Computed values

[rev-vdW-DF2] TaReSe4 in P2/m: atomic volume = 20.9 Å3/atom
[PET-OMat-S (machine-learned potential)] In2PSb in R3m, -1% biaxial strain in the (0001) plane: atomic volume = 30.9 Å3/atom
[PW91] HfOs in Pm-3m: atomic volume = 17.3 Å3/atom [lab value: volume = 16.99 Å³/atom (diffraction)]
[MACE-MPA-0 (machine-learned potential)] ZrVN in Pmn2_1: atomic volume = 13.2 Å3/atom
[GGA-PBE] Hf5CN4 in R-3m: atomic volume = 11.8 Å3/atom
[GGA-PBEsol] delta1-MoN: atomic volume = 9.9 Å3/atom [lab value: MoN (P63mc): volume = 10.01 Å³/atom (diffraction)]
[PET-OMat-S (machine-learned potential)] TiBiFe2O6 in R3, -0.75% uniaxial strain along [11-20]: atomic volume = 12.1 Å3/atom
[PET-OMat-S (machine-learned potential)] Na2LiCo3O6 in C2/m, +1.5% biaxial strain in the (001) plane: atomic volume = 9.3 Å3/atom
[PBE+D3(BJ)] W2S3Se in P3m1: atomic volume = 18.0 Å3/atom
[PET-OMat-S (machine-learned potential)] Hf3NbO8 in Amm2, -3% uniaxial strain along [010]: atomic volume = 11.1 Å3/atom
[MACE-MPA-0 (machine-learned potential)] Cu2InGaO4 in P-3m1, at 12 GPa: atomic volume = 11.9 Å3/atom
[PBE+D3(BJ)] Al6TeSe2S3 in Cm: atomic volume = 23.9 Å3/atom